Simulation summary

r²SCAN gives orthorhombic Ba₂MnSe₄ (Fmmm, No. 69) (remark: not the ground state) a distance from manganese to the furthest atom in its first coordination sphere of 2.572 angstrom.
r²SCAN gives monoclinic rhodium monosilicide (C2/m, No. 12) an optical reflectivity at a wavelength of 589 nm of 47.69 %, a n(589 nm) of 4.100, an imaginary part of the refractive index at 589 nm of 2.311, a n(193 nm) of 2.594 and an imaginary part of the refractive index at 193 nm of 2.256.
SCAN gives KMnCl3 (Pm-3m) (remark: doubtful) a conduction-band effective mass of 0.86 mₑ.
PBEsol+DMFT predicts that tetragonal CoPtAs (P4/nmm, No. 129) (with the lattice vectors of CoNiAs) has a largest persistent d-electron local moment in the paramagnet of 0.050 μB, a largest instantaneous d-shell magnetic moment of 1.318 μB and a ratio of the quasiparticle effective mass to the band mass of 1.161.
r²SCAN gives LaPtPO (P4/nmm) (on the lattice of LaPtAsO) an average DOS within approximately ±0.2 eV of the Fermi level of 0.304 states/eV per atom.
PBEsol predicts that CuAu-ordered InGaP₂ (P4̄m2, No. 115) (-2.4% isotropic strain within the (001) plane) (remark: doubtful) has a ⟨ε∞⟩ of 11.16 and a n_avg (long-wavelength limit, mean over directions) of 3.340.
LDA gives tetragonal Ti₅Ir₄Al (P4/mmm, No. 123) (remark: without LO-TO splitting) a highest-frequency Γ mode without LO–TO splitting of 339 1/cm.
r²SCAN gives full-Heusler Co₂FeSi (+1.8% shear, axes [001] and [110]) an average DOS within approximately ±0.2 eV of the Fermi level of 0.149 states/eV per atom, a DOS spin polarization near EF of 80.62 % and a max. atomic spin moment ms of 3.183 μB. As measured, unstrained Co2FeSi (L2_1 full Heusler, Fm-3m) has an ordered moment of 2.6 μB (for Fe, 300 K, XMCD at L2).